Computed values

formula & space group & case & functional & remark & result & lab value \\
\hline
InScO$_{3}$ & No. 194 & in the unit cell of InGaO$_{3}$ & PET-OMat-S (machine-learned potential) & without LO-TO splitting & maximum zone-center phonon frequency (no LO-TO splitting) 729 1/cm & - \\
TaW$_{2}$MoSe$_{8}$ & No. 187 & - & PBE+D3(BJ) & - & average volume per atom 20 A^3/atom & - \\
CdMgV$_{4}$O$_{8}$ & No. 216 & - & LDA & - & density ρ 5.439 g/cm3; average nearest-neighbor distance ⟨d$_{NN}$⟩ 1.951 angstrom; a-axis length 8.302 angstrom; mean distance between the magnesium site and the 4 closest atoms 1.863 angstrom & - \\
NaZnAs & No. 129 & (001) in-plane biaxial strain of +2.25% & PBEsol & - & E$_{strain}$ 5.415 meV per atom; mean biaxial stress (tension positive) 2.008 GPa & - \\
TiW & No. 65 & +2% (001) biaxial strain, out-of-plane dimension fixed & PET-OMat-S (machine-learned potential) & - & E$_{strain}$ 16.39 meV per atom; mean biaxial stress (tension positive) 7.853 GPa & - \\
La$_{2}$ScAlO$_{6}$ & No. 87 & uniaxially strained by -1% along [100] & MACE-MPA-0+D3(BJ) (machine-learned potential) & - & E$_{strain}$ 0.903 meV per atom; uniaxial stress σ (positive in tension) -2.436 GPa & - \\
ZrS$_{2}$ & - & atomically thin sheet, in the unit cell of ZrSe$_{2}$ & HSE06 & - & ionization potential 7.1 eV & - \\
Rb$_{2}$Co$_{3}$S$_{4}$ & No. 69 & - & SevenNet-0 (machine-learned potential) & - & isotropic shear modulus μ (Hill approximation) 9.77 GPa; isotropic Young's modulus in the Voigt–Reuss–Hill (VRH) scheme 25.55 GPa; Poisson's ratio (Hill) 0.307; polycrystalline longitudinal sound velocity 2.913 km s⁻¹; S-wave velocity of the polycrystalline material 1.536 km s⁻¹; Debye temperature derived from elastic moduli 184.7 K & - \\
Sn$_{4}$HfGe$_{3}$ & No. 156 & - & HSE03 & - & calculated bandgap energy 0.4 eV & - \\
Al$_{2}$AsSb & No. 123 & at 4 GPa & TPSS & - & near-Fermi-level density of states (DOS, window half-width ≈ 0.2 eV) 0.492 states/eV per atom & - \\
AuInCr$_{4}$S$_{8}$ & No. 216 & magnetic moments reversed on every other (001) plane & PBEsol & - & density ρ 5.071 g/cm3; average nearest-neighbor distance ⟨d$_{NN}$⟩ 2.374 angstrom & - \\
SiC & No. 194 & - & r2SCAN+D4 & doubtful: it includes the strain energy of another functional's geometry & total energy with respect to the P3m1 structure 840.3 meV per atom & - \\
GeSi$_{3}$ & No. 8 & - & PBEsol & - & smallest first-neighbour distance of silicon 2.347 angstrom; d$_{max}$ from Si to its first coordination shell 2.415 angstrom & - \\
ZrMoSe4 & - & sheet, +2% uniaxial strain in its plane, at right angles to a shortest lattice vector & PBEsol & - & a-axis length 3.413 angstrom; lattice constant b 6.127 angstrom; average nearest-neighbor distance ⟨d$_{NN}$⟩ 2.572 angstrom; distance between the outermost atomic planes 3.418 angstrom; smallest first-neighbour distance of zirconium 2.641 angstrom; d$_{max}$ from Zr to its first coordination shell 2.726 angstrom & - \\
Nb$_{3}$WO$_{8}$ & No. 65 & (010) in-plane biaxial strain of +1% & r²SCAN & - & average volume per atom 12 A^3/atom & - \\
Ga$_{7}$AlP$_{3}$As$_{5}$ & No. 8 & - & PBEsol & - & a-axis length 13.09 angstrom; lattice constant b 3.946 angstrom; c 13.67 angstrom; density ρ 4.693 g/cm3; average nearest-neighbor distance ⟨d$_{NN}$⟩ 2.393 angstrom; interaxial angle β in the conventional cell 100.0 ° & - \\
Co$_{3}$NiCu & No. 160 & uniaxially strained by -1.6% along [0001] & SevenNet-0 (machine-learned potential) & - & average volume per atom 11 A^3/atom & - \\
InGaN$_{2}$ & No. 156 & (0001) in-plane biaxial strain of +2.4% & PBEsol & doubtful: the gap is so narrow that the bands may be inverted & electron effective mass 0.04 mₑ & - \\
CoNiAl & No. 216 & - & r²SCAN & - & average volume per atom 14 A^3/atom & - \\
Li$_{4}$Cl$_{3}$Br & No. 12 & +2.4% (010) biaxial strain, out-of-plane dimension fixed & r²SCAN & - & electron effective mass 0.46 mₑ & - \\
Pb$_{4}$SSe$_{3}$ & No. 123 & - & MS2 & doubtful: it includes the strain energy of another functional's geometry & enthalpy of formation -0.5 eV/atom & - \\
Th$_{5}$Sn$_{3}$ & No. 193 & - & r²SCAN & - & bulk modulus B 75 GPa & - \\
Hf9Re4Fe & P63/mmc & - & PBE & - & enthalpy of formation -0.3 eV/atom & - \\
TaNbC$_{2}$ & No. 156 & in the unit cell of TaNbN$_{2}$ & LDA & - & near-Fermi-level density of states (DOS, window half-width ≈ 0.2 eV) 0.674 states/eV per atom; mean carrier speed at the Fermi energy 4.052 10⁵ m/s & - \\
zinc-blende SiGe & - & +1.12% shear, axes [110] and [001] & PBEsol & without LO-TO splitting & maximum zone-center phonon frequency (no LO-TO splitting) 408 1/cm & Si0.5Ge0.5 (diamond-type random alloy, Fd-3m): highest zone-centre phonon 490 cm⁻¹ (film, 300 K, Raman scattering) \\
TaTiSi4 & F222 & - & PBE & - & density ρ 6.543 g/cm3; average nearest-neighbor distance ⟨d$_{NN}$⟩ 2.547 angstrom; a-axis length 4.819 angstrom; lattice constant b 8.341 angstrom; c 8.616 angstrom; mean distance between the tantalum site and the 10 closest atoms 2.706 angstrom & - \\
Ti$_{3}$Nb & No. 38 & - & PBE & - & average volume per atom 18 A^3/atom & - \\
Zn5S3SeTe & Imm2 & - & LAK & - & electron effective mass 0.18 mₑ & - \\
BaGe$_{2}$O$_{5}$ & No. 2 & - & PBEsol & - & enthalpy of formation -2.1 eV/atom & - \\
Hf$_{6}$TaC$_{4}$N$_{3}$ & No. 160 & - & PBEsol & - & average volume per atom 12 A^3/atom & - \\
SnSi$_{3}$ & No. 12 & - & PBEsol & - & calculated E$_{g}$^dir 0.472 eV & - \\
ZrSnS$_{4}$ & - & atomically thin sheet & PBEsol & - & EA 6.3 eV & - \\